compound, space group, case, functional, result, experiment
Sc2RuIn, P4/mmm, -, HSE06 hybrid DFT, calculated band gap 0.00 eV, -
AlCl2O2Sc, #25, -, r2SCAN+rVV10, "calculated direct gap Eg,dir 4.559 eV", -
α-cristobalite SiO2, P41212, -1% biaxial strain in the (100) plane, r2SCANh, "calculated direct gap Eg,dir 7.175 eV", "unstrained SiO2 (P42/mnm): optical gap = 8.75 eV (single crystal, 290 K, optical absorption threshold)"
Ga5IrSc, #123, -, DFT (PBEsol), K0 107 GPa, -